DFT results

At the DFT-r2SCAN level, Nb3Ta2BaRbO9 (P4mm) shows a V/N of 13.2 Å³/atom.

At the DFT-HSE06 level, Bi3SbO8 (P-1) shows a V/N of 13.9 Å³/atom.

In experiments on PbPdO2 (Imma), the volume is 15.05 Å³/atom (diffraction). At the r2SCAN+rVV10 level, lead palladium oxide (PbPdO2) (Imma) shows a V/N of 14.9 Å³/atom.

At the DFT-r2SCAN level, BeCs2SiTe2Se2 (C2) shows a V/N of 36.7 Å³/atom.

Experiment gives HfSb2 (Pnnm) a volume of 24.00 Å³/atom (diffraction). According to r2SCAN+rVV10, hafnium diantimonide (HfSb2) (P4/nmm) has a V/N of 23.9 Å³/atom.

At the DFT-r2SCAN level, RuBe2H6 (C2/m) shows a V/N of 7.8 Å³/atom.

At the r2SCAN+U level, InMn7Ag7GdF48 (P1) shows a V/N of 13.1 Å³/atom.

At the r2SCAN+rVV10 level, ZrYGe2 (P21/m) shows a V/N of 20.5 Å³/atom.

At the DFT-r2SCAN level, AgBa3TeO6Cl (P21/m) shows a V/N of 18.6 Å³/atom.

According to DFT-r2SCAN, Pt10As3Te17 (Cm) has a V/N of 24.9 Å³/atom.

At the DFT-r2SCAN level, Na2La2Ag(BO3)3 (Ima2) shows a V/N of 12.7 Å³/atom.

According to DFT-r2SCAN, Nb2InB3 (Cmcm) has a V/N of 12.7 Å³/atom.

According to r2SCAN+rVV10, PbZn5BeIn8Se20 (I-4) has a V/N of 26.2 Å³/atom.

Measurements on Ba2MgWO6 (Fm-3m) find a volume of 13.32 Å³/atom (diffraction). According to DFT-r2SCAN, double perovskite barium magnesium tungstate has a V/N of 13.3 Å³/atom.

According to r2SCAN+rVV10, CsHf12Ga3C6Bi6 (P-62m) has a V/N of 21.6 Å³/atom.

At the DFT-r2SCAN level, Cu8As15TeO48 (C2) shows a V/N of 10.1 Å³/atom.

At the r2SCAN+D4 level, TiAsTe4 (Cmc21) shows a V/N of 28.5 Å³/atom.

Measurements on Cu3V2O8 (P-1) find a volume of 11.98 Å³/atom (diffraction). At the r2SCAN+U level, alpha-Cu3V2O8 (P-1) shows a V/N of 11.9 Å³/atom.

At the DFT-r2SCAN level, InScTe2 (R-3m) shows a V/N of 30.8 Å³/atom.

According to DFT-r2SCAN, Sn16In15AuO56 (R-3m) has a V/N of 12.2 Å³/atom.

According to DFT-PBEsol, Y4CaSb4Te (I4/mmm) has a V/N of 29.0 Å³/atom.

According to DFT-HSE06, gallium ferrite (FeGaO3) (C2/m) has a V/N of 10.9 Å³/atom.

At the DFT-r2SCAN level, Mo4Rb5AsO16 (P-1) shows a V/N of 17.9 Å³/atom.

At the DFT-r2SCAN level, BaNb2O4 (Pbcm) shows a V/N of 14.3 Å³/atom.